Calculated properties

We ran HSE on CsO4RbSb2 (space group C2, No. 5) and found that its theoretical smallest direct gap is 3.41 eV, its theoretical band gap with SOC is 3.37 eV and its theoretical direct band gap with SOC is 3.40 eV.
When Br2Cl4GeRb2 (space group I4/mmm, No. 139) is calculated with HSE, the theoretical smallest direct gap is 2.49 eV, the theoretical band gap with SOC is 2.38 eV and the theoretical direct band gap with SOC is 2.38 eV.
We ran HSE on CdF9Hg2K3 (space group P-3m1, No. 164) and found that its theoretical smallest direct gap is 3.46 eV, its theoretical band gap with SOC is 2.97 eV and its theoretical direct band gap with SOC is 3.35 eV.
We ran GW (G0W0@r2SCAN) on Ca3OSi (space group Pnma, No. 62) and found that its theoretical smallest direct gap is 0.84 eV, its Z(VBM) is 0.70 and its renormalisation factor Z at the conduction-band minimum is 0.71. In the lab, it shows a band gap of 0.87 eV (powder, diffuse reflectance).
We ran HSE on Cs2TaBr5Cl (space group I4mm) and found that its theoretical smallest direct gap is 1.34 eV.
When MoO5P (space group P4/n, No. 85) is calculated with HSE, the theoretical smallest direct gap is 2.76 eV.
We ran HSE on C32H26Mn2N4O10 (space group P-1, No. 2) and found that its theoretical smallest direct gap is 2.64 eV.
We ran HSE on Ca3PbTe4 (space group Pmmm, No. 47) and found that its theoretical smallest direct gap is 2.14 eV, its theoretical band gap with SOC is 1.72 eV and its theoretical direct band gap with SOC is 1.72 eV.
We ran HSE on H2LiPSe2 (space group C2/m, No. 12) and found that its theoretical smallest direct gap is 2.46 eV and its theoretical band gap with SOC is 2.46 eV.
We ran HSE on BaCsS4V (space group Pnma, No. 62) and found that its theoretical smallest direct gap is 2.41 eV and its theoretical band gap with SOC is 2.41 eV.
We ran r²SCAN on AcO4Rb2Y (space group P2/m, No. 10) and found that its theoretical smallest direct gap is 3.28 eV and its theoretical band gap with SOC is 3.08 eV.
We ran HSE on Ba7F34Fe6Mn (space group C2/m, No. 12) and found that its theoretical smallest direct gap is 2.89 eV.